[rVV10] orthorhombic palladium diselenide (remark: without LO-TO splitting): highest-frequency Γ mode without LO–TO splitting = 202 cm⁻¹; vs experimental value: highest zone-centre phonon 271.5 cm⁻¹ (orthorhombic puckered pentagonal layered, 300 K, Raman)
[GGA-PBEsol] Fe2Co3Ni3 in Pmc21, +1.8% shear strain between [001] and [010]: net spin moment = 1.46 μ_B/atom
[GGA-PBEsol] RhMnLiO4 in Imma, +2% strain along [100], no Poisson relaxation: effective mass of electrons = 1.38 m_e
[GFN1-xTB (tight binding)] CSi7 in Pmm2: average volume per atom = 18.8 Å³ per atom
[r2SCAN+D3(BJ)-ATM] B6N5P in Cm, under biaxial strain of +2% in the (010) plane: calculated E_gap = 1.42 eV
[GGA-PBEsol] MoSSe, nanosheet, +1% in-plane biaxial strain (remark: doubtful): ionisation energy = 5.32 eV
[GGA-PBE] W3Mo in P2/m: formation energy per atom = 0.00 eV per atom
[GGA-PBE] indium in I4/mmm: DOS within ~0.2 eV of EF = 0.470 states/eV per atom, mean carrier speed at the Fermi energy = 14.32 10⁵ m/s
[GGA-PBE] NiCoB in Fmmm, under an applied pressure of 16 GPa: calculated E_gap = 0.00 eV
[PBE+D3(BJ)] hafnium ditelluride in P-3m1: DOS within ~0.2 eV of EF = 0.297 states/eV per atom, mean carrier speed at the Fermi energy = 5.122 10⁵ m/s, G_VRH = 25.67 GPa, E_Hill = 60.98 GPa, C11 = 78.76 GPa, C12 = 13.99 GPa
[MACE-MPA-0+D3(BJ) (machine-learned potential)] Al2NP in P3m1: formation energy per atom = -0.81 eV per atom
[GGA-PBEsol] D03 GaFe3: formation energy per atom = -0.13 eV per atom
[GGA-PBE] ZnCdS2 in R3m, under biaxial strain of -2% in the (0001) plane: unit-cell edge length a = 3.924 angstrom, unit-cell edge length c = 20.10 angstrom, density = 4.496 g/cm³, ⟨dNN⟩ = 2.393 angstrom, min. S–1NN distance = 2.339 angstrom, longest center-to-vertex distance in the S coordination polyhedron = 2.539 angstrom
[PBE+D3(BJ)] 1T-PtSe2 in P-3m1: average volume per atom = 19.8 Å³ per atom; vs experimental value: volume 20.18 Å³/atom (diffraction)
[GGA-PBEsol] Li3Fe3Se4 in Cm, (001) biaxial strain, ε∥ = -4.5%, ε⊥ = 0: net spin moment = 0.31 μ_B/atom
[HSE] BiAgO2 in C2/c: calculated E_gap = 2.30 eV
[GGA-PBEsol] EuPdCdCu in F-43m: DOS within ~0.2 eV of EF = 1.263 states/eV per atom, mean carrier speed at the Fermi energy = 2.446 10⁵ m/s, spin polarization near the Fermi level = 70.28 %, largest single-site spin moment (m_max) = 6.441 μ_B
[GGA-PBEsol] MoCSi in I4mm: average volume per atom = 11.4 Å³ per atom
[GGA-PBEsol] cobalt(II) selenide in P63/mmc, in the unit cell of CrSe: ⟨dNN⟩ = 2.568 angstrom, mean Co-site bond distance (CN = 8) = 2.649 angstrom
[DFT-LDA] Au2Se2Te, sheet (remark: doubtful): DOS within ~0.2 eV of EF = 0.567 states/eV per atom
[GGA-PBEsol] GaInTe2 in I4/mcm, +2.4% strain applied along the [001] axis: frequency of the lowest Γ-point optical mode (negative values denote imaginary frequencies) = -29.33 cm⁻¹
[r²SCAN] Na6O2BrI in P4/mmm (remark: doubtful: it includes the strain energy of another functional's geometry): formation energy per atom = -1.56 eV per atom
[WC] ReMoS4, nanosheet: workfunction = 4.51 eV
[GGA-PBEsol] SnSi4Ge5 in R3m, under biaxial strain of -1.5% in the (10-10) plane: DOS within ~0.2 eV of EF = 0.068 states/eV per atom, strain energy = 5.163 meV per atom, mean in-plane stress σ∥ (positive = tensile) = -2.355 GPa